| Crystal | Space group | System | Functional | Remark | Calculated energy gap [eV] | experiment |
|---|---|---|---|---|---|---|
| Ru<sub>4</sub>GeSi<sub>3</sub> | R3 | -4.5% (0001) biaxial strain, out-of-plane dimension fixed | r2SCAN | doubtful: the gap is so narrow that the bands may be crossed or inverted | 0.11 | - |
| Pr2CuO4 | I4/mmm | - | LDA | - | 0.00 | - |
| vacancy-ordered double perovskite rubidium hexachloroplatinate(IV) | - | - | PBE0@PBE | - | 3.99 | - |
| Ba-Na-Al compound BaNaAl<sub>8</sub> | C2/m | at the lattice parameters of BaSrAl<sub>8</sub> | AM05 | - | 0.00 | - |
| GaB<sub>3</sub>P<sub>4</sub> | P-43m | - | revPBE+D3(BJ) | - | 0.39 | - |
| In<sub>2</sub>SeS | - | two-dimensional structure | HSE03 | - | 2.19 | - |
| HfTiS<sub>2</sub>Se<sub>2</sub> | - | two-dimensional structure, in-plane strain: +0.8%, biaxial | HSE03 | - | 0.82 | - |
| Zr-Al-Pb compound ZrAl<sub>2</sub>Pb | Pmm2 | at the lattice parameters of ZrAl<sub>2</sub>Sn | PBE | - | 0.00 | - |
| hP12-tungsten diboride | P6<sub>3</sub>/mmc | - | PBE | - | 0.00 | band gap = 0 eV (metallic, no gap) |
| tin hafnium zirconium oxide (Sn<sub>2</sub>HfZrO<sub>6</sub>) | P4/mmm | - | HSE06 | - | 2.69 | - |
| In5GaSe6 | - | sheet, +2.4% biaxial strain in its plane | LDA | - | 1.22 | - |
| zirconium tin nitride (ZrSn<sub>2</sub>N<sub>4</sub>) | Pm | - | HSE06@PBE | - | 1.71 | - |
| indium aluminum phosphide (InAlP<sub>2</sub>) | P-4m2 | under biaxial strain of -1.5% in the (001) plane | PBEsol | - | 1.37 | Al0.5In0.5P (alloy, F-43m): smallest direct gap = 2.61 eV (film, 6e+17 carriers per cm³, p-type cladding layer in laser structure, photoreflectance) |
| CuAu-ordered GaAlAs<sub>2</sub> | P-4m2 | under biaxial strain of -2% in the (001) plane | WC | - | 0.82 | - |
| potassium lithium telluride (KLiTe<sub>2</sub>) | P6<sub>3</sub>/mmc | under an applied pressure of 3 GPa | HSE06 | - | 0.44 | - |
| BaHgF4 | R-3m | - | HSE06@PBE | - | 4.29 | - |
| PbTiO<sub>2</sub>Se | P4mm | - | MS2 | - | 1.02 | - |
| ZrGeSi<sub>2</sub>O<sub>8</sub> | C2/m | under an applied pressure of 4 GPa | HSE06@PBE | - | 5.20 | - |
| AgCuIn4 | I422 | - | r2SCAN+D3(BJ) | - | 0.00 | - |
| GeSb<sub>2</sub>Se<sub>4</sub> | - | two-dimensional structure | LDA | doubtful: the gap is so narrow that the bands may be crossed or inverted | 0.03 | - |
| lead tin phosphide (PbSnP<sub>2</sub>) | R3m | +4.5% (0001) biaxial strain, out-of-plane dimension fixed | LDA | - | 0.00 | - |
| cobalt platinum palladium silicide (CoPtPd<sub>2</sub>Si<sub>4</sub>) | Pm | - | BLYP | - | 0.00 | - |
| LiPSe<sub>2</sub> | Cc | under biaxial strain of +0.8% in the (100) plane | HSE06@PBE | - | 1.54 | - |
| sodium vanadium nitride (Na<sub>3</sub>V<sub>6</sub>N<sub>11</sub>) | P4bm | under an applied pressure of 5 GPa | HSEsol | - | 1.49 | - |
| lithium tantalum niobium oxide (Li<sub>2</sub>TaNbO<sub>6</sub>) | C2 | uniaxially strained by +1% along [001] | PBEsol | - | 3.81 | - |
| TiSn<sub>3</sub>S<sub>4</sub>Se<sub>4</sub> | Cm | uniaxially strained by +3% along [100] | SCAN | - | 0.29 | - |
| Sn<sub>2</sub>GeSiO<sub>8</sub> | Cmmm | - | PBE0@PBE | - | 4.02 | - |
| indium gallium aluminum phosphide (In<sub>4</sub>GaAlP<sub>6</sub>) | Cm | - | PBEsol | - | 0.95 | - |
| NbSn2 | Fddd | +2.4% uniaxial strain along [001], other dimensions held | PBEsol | - | 0.00 | unstrained NbSn2 (Fddd): band gap = 0 eV (a metal, no gap) |
| In<sub>3</sub>PAs<sub>2</sub> | I-4m2 | - | r2SCAN+rVV10 | - | 0.35 | In3PAs2 (alloy, F-43m): band gap = 0.7 eV (0 K, transmission edge and photoluminescence) |
| Bi<sub>2</sub>InSbSe<sub>6</sub> | - | two-dimensional structure | GLLB-SC | - | 1.41 | - |
| titanium molybdenum chromium nitride (TiMo<sub>4</sub>Cr<sub>3</sub>N<sub>8</sub>) | P3m1 | under biaxial strain of -3% in the (0001) plane | PBEsol | - | 0.00 | - |